First-principles data

MACE-MPA-0 (machine-learned potential) gives tetragonal Mg₂Rh₄GaSi (space group P4/mmm) a V/N of 14 Å³ per atom.

PET-MAD-S 1.6+D3(BJ) (machine-learned potential) gives alpha-PbO2-type germanium(IV) oxide (space group Pbcn) (-1.5% biaxial strain in the (001) plane) a V/N of 9 Å³ per atom. Experiment gives unstrained GeO2 (P42/mnm) a volume of 9.22 Å³/atom (diffraction).